Simulation summary

At the DFT-HSE06 level, Ba2HfO6Po (space group Fm-3m, No. 225) shows a calculated band gap of 4.06 eV.
According to r²SCAN+rVV10, RbC2H (space group P4/nmm, No. 129) has a formation energy of 0.27 eV per atom.
According to DFT-r2SCAN, LaP3Si (space group P21/c, No. 14) has a κL (avg., isotopically pure, 300 K, r2SCAN-BTE) of 4.17 W/m·K and a four-phonon contribution to the total scattering rate of heat-carrying phonons at 300 K (BTE, r2SCAN) of 5 %.
At the r²SCAN+rVV10 level, B2CY (space group P42/mbc, No. 135) shows a solar absorptance of a flat surface of 53 %, a plasmonic FOM (−Re ε/Im ε) at 633 nm of 0.00, a spectral reflectance at 633 nm of 39 %, a visible light transmission (VLT) at 10 nm film thickness of 52 %, a reflectance difference between polarizations at 633 nm of 11 points and a ratio of the second-largest to the largest principal plasma energy of 0.67.
According to r²SCAN+rVV10, Cs2I6Pd (space group I4/mmm, No. 139) has a formation energy of -0.93 eV per atom.
At the r²SCAN+rVV10 with independent particles and G0W0's gap, at long wavelengths level, zinc-blende InP (space group F-43m, No. 216) shows a long-wavelength birefringence in the independent-particle approximation of 0.000 and an independent-particle refractive index in the long-wavelength limit of 3.01. Measurements on it find a refractive index of 3.37.
According to HSE06+D3, HO2Sc (space group Cmc21, No. 36) has a calculated band gap of 6.35 eV.
At the DFT-r2SCAN level, F20GaLu3Zr2 (space group P1, No. 1) (remark: without LO-TO splitting) shows a top zone-centre optical mode of 650 cm-1.
According to DFT-PBE, KLiO (space group P63/mmc, No. 194) has a volume per atom of 14.3 Å^3/atom.
According to DFT-r2SCAN, CoFe3NbZr (space group R3m, No. 160) has a volume per atom of 14.2 Å^3/atom.
According to DFT-HSE06, CuScTe2 (space group Cc, No. 9) has a formation energy of -0.92 eV per atom.
According to r²SCAN+rVV10, MgO4Zn3 (space group Pmn21, No. 31) has a calculated Eg^dir of 1.91 eV. As measured, MgO4Zn3 (alloy, P63mc) has a band gap of 3.83 eV (film, optical absorption).
At the DFT-HSE06 level, F3IPb2 (space group P4/nmm, No. 129) shows a calculated Eg^dir of 3.26 eV.
According to DFT-HSE06, F7H2Rb3Zn3 (space group Pmmm, No. 47) has a calculated Eg^dir of 4.88 eV.
According to r²SCAN+rVV10, CaNaSe3Y (space group Imm2, No. 44) has a formation energy of -2.09 eV per atom.
At the G0W0@r²SCAN (with r²SCAN's spin-orbit coupling added) level, Hg5O10Re2 (space group P21/c, No. 14) shows a minimum vertical band gap from one-shot GW with spin-orbit coupling of 3.14 eV and a calculated difference between the direct and fundamental band gaps (G0W0+SOC) of 0.25 eV.